| Crystal | Space group | System | Theory | Remark | Result | lab value |
|---|---|---|---|---|---|---|
| aluminum indium nitride Al3InN4 | Pm-3m, No. 221 | - | r2SCAN | - | density 5.450 g/cm³; mean distance to the nearest neighbour 2.125 Å; lattice constant a 4.249 Å; mean distance from the In site to its 6 nearest neighbours 2.125 Å | - |
| BrI5Pb3 | P3m1, No. 156 | - | rVV10 | - | density 5.905 g/cm³; mean distance to the nearest neighbour 3.236 Å; lattice constant a 4.585 Å; lattice constant c 20.64 Å; mean distance from the Pb site to its 6 nearest neighbours 3.247 Å | - |
| AsClTa | P-6m2, No. 187 | - | PBE+D3(BJ) | - | density 8.331 g/cm³; mean distance to the nearest neighbour 2.620 Å; lattice constant a 3.086 Å; lattice constant c 14.08 Å; mean distance from the Cl site to its 3 nearest neighbours 2.539 Å | - |
| O4SiTi | Imm2, No. 44 | - | r2SCAN | - | density 1.847 g/cm³; mean distance to the nearest neighbour 1.663 Å; lattice constant a 5.606 Å; lattice constant b 9.605 Å; lattice constant c 9.347 Å; mean distance from the Ti site to its 4 nearest neighbours 1.804 Å | - |
| titanium tantalum oxide TiTa3O8 | P2/m, No. 10 | - | PBEsol | - | density 8.729 g/cm³; mean distance to the nearest neighbour 1.995 Å; lattice constant a 4.838 Å; lattice constant b 2.919 Å; lattice constant c 9.683 Å; β of the conventional cell 90.58 ° | - |
| bismuth tantalum oxide BiTaO4 | Pmn21, No. 31 | - | PBEsol | - | density 9.005 g/cm³; mean distance to the nearest neighbour 2.047 Å; lattice constant a 3.212 Å; lattice constant b 11.42 Å; lattice constant c 4.565 Å; mean distance from the Bi site to its 5 nearest neighbours 2.319 Å | BiTaO4 (phase not stated): density = 9.149 g/cm³ (from XRD lattice parameters) |
| cadmium manganese telluride CdMnTe2 | R3m, No. 160 | - | PBE | not the ground state | density 5.197 g/cm³; mean distance to the nearest neighbour 2.764 Å; lattice constant a 4.586 Å; lattice constant c 22.23 Å; shortest distance from Cd to another atom 2.842 Å | - |
| Pb8SSe4Te3 | P3m1, No. 156 | - | PBE | - | density 6.261 g/cm³; mean distance to the nearest neighbour 2.984 Å; lattice constant a 5.319 Å; lattice constant c 25.86 Å; mean distance from the Pb site to its 4 nearest neighbours 3.065 Å | - |
| HfCd intermetallic | P4/nmm, No. 129 | - | PBE | - | density 11.07 g/cm³; mean distance to the nearest neighbour 3.067 Å; lattice constant a 3.070 Å; lattice constant c 9.258 Å; mean distance from the Hf site to its 12 nearest neighbours 3.121 Å | - |
| gallium indium antimonide Ga3InSb4 | Cm, No. 8 | - | PBE | - | density 5.332 g/cm³; mean distance to the nearest neighbour 2.712 Å; lattice constant a 16.58 Å; lattice constant b 4.453 Å; lattice constant c 7.722 Å; β of the conventional cell 117.6 ° | - |
| As4O3S3 | C2, No. 5 | - | PBE+D3(BJ) | - | density 3.663 g/cm³; mean distance to the nearest neighbour 1.968 Å; lattice constant a 9.910 Å; lattice constant b 4.530 Å; lattice constant c 10.21 Å; β of the conventional cell 118.6 ° | - |
| MgIr2Al intermetallic | Fm-3m, No. 225 | - | r2SCAN | - | density 13.01 g/cm³; mean distance to the nearest neighbour 2.623 Å; lattice constant a 6.059 Å; mean distance from the Al site to its 8 nearest neighbours 2.623 Å | - |
| tin zinc telluride SnZnTe2 | R-3m, No. 166 | - | PBEsol | - | density 6.888 g/cm³; mean distance to the nearest neighbour 2.929 Å; lattice constant a 4.205 Å; lattice constant c 20.74 Å; mean distance from the Sn site to its 6 nearest neighbours 3.096 Å | - |
| matlockite-type CaClF | - | - | PBE | - | density 2.955 g/cm³; mean distance to the nearest neighbour 2.574 Å; lattice constant a 3.906 Å; lattice constant c 6.963 Å; mean distance from the Ca site to its 4 nearest neighbours 2.370 Å | a = 3.894, c = 6.818 Å |
| titanium oxide TiO2 | P41212, No. 92 | at 6 GPa | LDA | - | density 4.117 g/cm³; mean distance to the nearest neighbour 1.901 Å; mean distance from the Ti site to its 4 nearest neighbours 1.901 Å | TiO2 (rutile, P42/mnm) at ambient pressure: density = 4.25 g/cm³ (from X-ray cell) |
| B2 CuTi | - | started as P4/mmm | PBEsol | - | density 6.587 g/cm³; mean distance to the nearest neighbour 2.632 Å; lattice constant a 3.040 Å; shortest distance from Cu to another atom 2.632 Å | CuTi (amorphous): density = 6.25 g/cm³ |
| nickel sulfide NiS | P63/mmc, No. 194 | - | PBEsol | - | density 5.088 g/cm³; mean distance to the nearest neighbour 2.126 Å; lattice constant a 3.604 Å; lattice constant c 15.79 Å; mean distance from the Ni site to its first shell of neighbours 2.163 Å | NiS (rhombohedral, R3m): density = 5.5 g/cm³ |
| tin lead silicide SnPbSi6 | R3m, No. 160 | - | PBE | - | density 4.221 g/cm³; mean distance to the nearest neighbour 2.468 Å; lattice constant a 8.222 Å; lattice constant c 9.967 Å; mean distance from the Pb site to its 4 nearest neighbours 2.657 Å | - |
| SSeZn2 | Amm2, No. 38 | - | rev-vdW-DF2 | - | density 5.009 g/cm³; mean distance to the nearest neighbour 2.483 Å; lattice constant a 3.590 Å; lattice constant b 3.571 Å; lattice constant c 12.51 Å; mean distance from the Zn site to its 5 nearest neighbours 2.560 Å | - |
| barium strontium zirconium oxide BaSrZr2O6 | P4/mmm, No. 123 | - | r2SCAN | - | density 5.731 g/cm³; mean distance to the nearest neighbour 2.253 Å; lattice constant a 4.178 Å; lattice constant c 8.356 Å; shortest distance from Zr to another atom 2.062 Å | - |
| BiSbSe3 | Cm | - | PBE+D3(BJ) | - | density 7.038 g/cm³; mean distance to the nearest neighbour 2.724 Å; lattice constant a 14.65 Å; lattice constant b 4.001 Å; lattice constant c 9.163 Å; β of the conventional cell 93.99 ° | - |
| alpha-MgCl2 | R-3m | - | rev-vdW-DF2 | - | density 2.379 g/cm³; mean distance to the nearest neighbour 2.506 Å; lattice constant a 3.631 Å; lattice constant c 17.45 Å; mean distance from the Mg site to its 6 nearest neighbours 2.506 Å | density = 2.32 g/cm³ (rhombohedral), a = 3.632, c = 17.795 Å |
| Lu3NTe3 | P-62m, No. 189 | - | PBEsol | - | density 8.489 g/cm³; mean distance to the nearest neighbour 2.506 Å; lattice constant a 7.284 Å; lattice constant c 3.924 Å; mean distance from the Lu site to its first shell of neighbours 2.023 Å | - |
| spinel Fe2MgO4 | - | - | PBEsol | not the ground state | density 4.500 g/cm³; mean distance to the nearest neighbour 1.982 Å; lattice constant a 8.389 Å; mean distance from the Fe site to its 6 nearest neighbours 2.013 Å | density = 4.547 g/cm³ (spinel, X-ray), a = 8.36 Å (cubic) |
| CuCo intermetallic | P3m1, No. 156 | - | PBE | - | density 8.897 g/cm³; mean distance to the nearest neighbour 2.468 Å; lattice constant a 2.519 Å; lattice constant c 8.321 Å; mean distance from the Cu site to its 12 nearest neighbours 2.549 Å | - |
| Al4PSb3 | P-43m, No. 215 | - | PBE | - | density 3.789 g/cm³; mean distance to the nearest neighbour 2.541 Å; lattice constant a 6.045 Å; mean distance from the Al site to its 4 nearest neighbours 2.621 Å | - |
| mercury zinc telluride HgZnTe2 | P3m1, No. 156 | - | PBE | - | density 6.581 g/cm³; mean distance to the nearest neighbour 2.729 Å; lattice constant a 4.513 Å; lattice constant c 7.457 Å; mean distance from the Te site to its 4 nearest neighbours 2.777 Å | - |
| lithium bismuth zirconium oxide LiBiZr2O6 | R3, No. 146 | - | PBEsol | - | density 6.297 g/cm³; mean distance to the nearest neighbour 2.085 Å; lattice constant a 5.615 Å; lattice constant c 14.32 Å; mean distance from the Zr site to its 6 nearest neighbours 2.103 Å | - |
| magnetite (Fe3O4) | - | +0.8% biaxial strain in the (001) plane | PBEsol | - | density 5.393 g/cm³; mean distance to the nearest neighbour 1.908 Å; shortest distance from O to its first shell of neighbours 1.861 Å; longest distance from O to its first shell of neighbours 2.042 Å; strain normal to the (001) plane -0.955 % | unstrained Fe3O4 (magnetite, Fd-3m): density = 5.2 g/cm³ (synthetic) |
| CoCl2 | C2/m | - | rVV10 | - | density 3.449 g/cm³; mean distance to the nearest neighbour 2.450 Å; lattice constant a 6.217 Å; lattice constant b 3.560 Å; lattice constant c 6.022 Å; β of the conventional cell 110.3 ° | CoCl2 (R-3m): density = 3.4 g/cm³ (298 K) |
| Ca2Mg4SbBi3 | Cm | - | PBE | - | density 5.089 g/cm³; mean distance to the nearest neighbour 2.994 Å; lattice constant a 17.45 Å; lattice constant b 4.764 Å; lattice constant c 8.245 Å; β of the conventional cell 118.2 ° | - |
| strontium hafnium lead oxide Sr2HfPbO6 | Fm-3m, No. 225 | - | PBE | - | density 7.318 g/cm³; mean distance to the nearest neighbour 2.256 Å; lattice constant a 8.417 Å; mean distance from the Pb site to its 6 nearest neighbours 2.142 Å | - |